DFT results

Ni₂SiO₄ spinel / r2SCAN+U (remark: without LO-TO splitting) / highest zone-center phonon: 838 cm⁻¹; vs expt.: highest zone-centre phonon = 848 cm⁻¹ (Raman)
Al₂Si₂O₇ (space group #15) / r2SCAN+rVV10 (remark: without LO-TO splitting) / highest zone-center phonon: 1135 cm⁻¹
Ca₂PbSnTe₄ (space group #123) / HSE (remark: without LO-TO splitting) / highest zone-center phonon: 167 cm⁻¹
CaCo₂O₄ (space group #88) / r2SCAN+U (remark: without LO-TO splitting) / highest zone-center phonon: 671 cm⁻¹
BaBi₂O₆ (space group #162) / r2SCAN+rVV10 (remark: without LO-TO splitting) / highest zone-center phonon: 579 cm⁻¹